NbWMo2S8 (Pmm2, no. 25)
functional: GFN1-xTB (tight binding)
lowest Γ-point phonon frequency excluding acoustic modes (imaginary reported as negative): 19.20 cm^-1

RuFe3C4 (R3)
functional: GLLB-SC
remark: doubtful
hole effective mass (harmonic mean over directions): 1.568 m_e

Ag12Sn3Sb (Pmm2, no. 25), +1.6% strain along [001], no Poisson relaxation
functional: DFT-r2SCAN
average nearest-neighbor distance ⟨d_NN⟩: 2.963 Å
minimum distance from Sn to its nearest neighbors: 2.966 Å
longest Sn–neighbour distance in the first coordination sphere: 3.103 Å

WMoS3Te (P3m1, no. 156)
functional: PBE0@PBE
calculated smallest valence-to-conduction band gap at the same k-point: 2.472 eV

Ti3Co3GeSi2 (P-6, no. 174), uniaxial strain ∥ [1-100]: +1.2%
functional: revTPSS
calculated electronic band gap: 0.0 eV

Au3Ag5 (Pm), -1% uniaxial strain along [100]
functional: EAM (force field)
V/N: 17 Å^3/atom

ZnTe (F-43m), +0.8% biaxial strain in the (001) plane
functional: bond-order (force field)
lowest Γ-point phonon frequency excluding acoustic modes (imaginary reported as negative): 238.6 cm^-1

HT-clinoenstatite magnesium metasilicate
functional: DFT-PBE
V/N: 11 Å^3/atom
experimental value: MgSiO3 (Pbca): volume 10.42 Å³/atom (diffraction)

TiBiAl2O6 (R32, no. 155)
functional: PW91
electronic density of states near the Fermi level (within about 0.2 eV): 0.312 states/eV per atom
spin polarization near the Fermi level: 99.96 %
largest local spin magnetic moment μ_spin: 0.832 Bohr magnetons

CdI2-type hafnium(IV) sulfide
functional: rev-vdW-DF2
lowest Γ-point phonon frequency excluding acoustic modes (imaginary reported as negative): 148.9 cm^-1

rutile (titanium(IV) oxide), uniaxial strain ∥ [100]: +2%
functional: DFT-PBEsol
unit-cell edge length c: 2.935 Å
mass density: 4.252 g/cc
average nearest-neighbor distance ⟨d_NN⟩: 1.944 Å
minimum distance from Ti to its nearest neighbors: 1.944 Å
longest Ti–neighbour distance in the first coordination sphere: 1.987 Å
strain averaged over the two transverse directions: -0.772 %
experimental value: unstrained TiO2 (rutile, P42/mnm): a = 4.593, c = 2.961 Å, density 4.2 g/cm³

GdIn (Pm-3m, no. 221)
functional: PBEsol+SOC
remark: doubtful
electronic density of states near the Fermi level (within about 0.2 eV): 1.198 states/eV per atom

VS2 (vanadium(IV) sulfide), two-dimensional structure, same cell size and shape as TaS2
functional: PET-OMat-S (machine-learned potential)
lowest Γ-point phonon frequency excluding acoustic modes (imaginary reported as negative): 109.6 cm^-1

KSn2 (Fd-3m, no. 227)
functional: PBE+D3(BJ)
V/N: 31 Å^3/atom

InBNSb (P3m1, no. 156)
functional: DFT-r2SCAN
lattice parameter a: 3.621 Å
unit-cell edge length c: 6.129 Å
mass density: 6.238 g/cc
average nearest-neighbor distance ⟨d_NN⟩: 1.901 Å
minimum distance from Sb to its nearest neighbors: 2.308 Å
longest Sb–neighbour distance in the first coordination sphere: 2.308 Å

In2SbAl2As5 (R3m, no. 160)
functional: PET-MAD-S 1.6 (machine-learned potential)
remark: without LO-TO splitting
highest phonon wavenumber at q = 0 (without LO–TO splitting): 352 cm^-1

WMoSeTe2S (P3m1, no. 156)
functional: DFT (LDA)
remark: doubtful
CBM effective mass: 0.54 m_e

Mg14AlSb (P-6m2, no. 187)
functional: BLYP
electronic density of states near the Fermi level (within about 0.4 eV): 0.403 states/eV per atom

HgZn3S2Te2 (P3m1, no. 156), -1% equibiaxial strain in (0001)
functional: PET-OMAD-S (machine-learned potential)
V/N: 24 Å^3/atom

MnFePb4 (I422, no. 97)
functional: MACE-MPA-0 (machine-learned potential)
enthalpy of formation: 0.3 eV/atom

GeBiSbTe4 (P2), +1.2% biaxial strain in the (001) plane
functional: DFT-PBE
lattice parameter a: 7.498 Å
lattice parameter b: 9.274 Å
unit-cell edge length c: 7.347 Å
mass density: 6.307 g/cc
average nearest-neighbor distance ⟨d_NN⟩: 2.882 Å
minimum distance from Bi to its nearest neighbors: 2.966 Å

Al2AsSb (Pmn21)
functional: DFT-PBEsol
calculated smallest valence-to-conduction band gap at the same k-point: 0.814 eV

MgF2 (Pbcn)
functional: DFT-PBEsol
bulk modulus B_0: 95 GPa
experimental value: bulk modulus 69 GPa (α-PbO2 type)

corundum-type gallium sesquioxide, +2.4% biaxial strain parallel to (0001), zero out-of-plane strain
functional: DFT-PBEsol
lowest Γ-point phonon frequency excluding acoustic modes (imaginary reported as negative): 138.4 cm^-1
mean electronic dielectric constant ε_∞: 4.680
direction-averaged n(0): 2.163
signed birefringence (n_ε − n_ω): -0.046
experimental value: Ga2O3 (R-3c): refractive index 2.01 (film, 269 nm, at 633 nm, spectroscopic ellipsometry); unstrained Ga2O3 (α, corundum, R-3c): electronic permittivity 3.69